Computed values

Q: What does WC give for In3As2Sb (P3m1, No. 156)?
A: The energy of formation is -0.14 eV/atom.

Q: What does DFT-PBE give for InGaAs2 (P3m1) (-0.5% biaxial strain in the (0001) plane)?
A: The strain normal to the (0001) plane is 0.220 %.

Task: estimate the GLLB-SC result for GeC3O8 (C2, No. 5).
Answer: calculated band gap 7.10 eV

Q: What does r²SCAN+D4 give for In2SeS (P-6m2, No. 187)?
A: The mean electron mass is 0.16 m_e.

Task: estimate the DFT-PBEsol result for Al2In3Sb5 (I-4m2, No. 119).
Answer: volume 32.4 Å³/atom

Task: estimate the DFT-PBEsol result for Mg2Cd5S7 (R3m, No. 160).
Answer: density 4.103 g/cm³, mean distance to the nearest neighbour 2.489 Å, lattice constant a 4.091 Å, lattice constant c 69.96 Å and mean distance from the Mg site to its 4 nearest neighbours 2.463 Å

Task: estimate the rev-vdW-DF2 result for WSSe (P3m1, No. 156).
Answer: hole mass (harmonic mean over directions) 0.946 m_e

Task: estimate the DFT-PBEsol result for CoPtFeMn (P4mm, No. 99) (under uniaxial strain of -3% in the [001] direction).
Answer: density of states within about 0.2 eV of the Fermi level 0.737 states/eV per atom and largest spin moment on one atom 3.412 μB

Task: estimate the DFT-PBEsol result for MoN (P63/mmc, No. 194) (under uniaxial strain of -0.8% in the [11-20] direction).
Answer: volume 9.8 Å³/atom
In experiments on unstrained MoN (P63mc), the volume is 10.01 Å³/atom (diffraction).

Q: What does DFT (LDA) give for CuCo (P-6m2, No. 187) (ε_biax = +1.5% in the (10-10) plane)?
A: The volume is 10.7 Å³/atom.

Task: estimate the SCAN result for Mn2Ca3O8 (R-3m, No. 166) (remark: doubtful: it includes the strain energy of another functional's geometry).
Answer: energy of formation -2.54 eV/atom

Task: estimate the PET-MAD-S 1.6 (machine-learned potential) result for ZrNbCN (R3m) (+3% uniaxial strain along [11-20]).
Answer: volume 12.0 Å³/atom

Task: estimate the DFT-r2SCAN result for SrHfO3 (Pm-3m) (at 20 GPa) (remark: doubtful).
Answer: volume 12.6 Å³/atom

Q: What does DFT (LDA) give for SnGe (P63mc)?
A: The volume is 27.7 Å³/atom.

Task: estimate the DFT-PBEsol result for Ta4CN3 (Cmmm).
Answer: density of states within about 0.2 eV of the Fermi level 0.340 states/eV per atom

Q: What does DFT-PBEsol give for PbHgGd (P63/mmc, No. 194)?
A: The largest spin moment on one atom is 6.986 μB.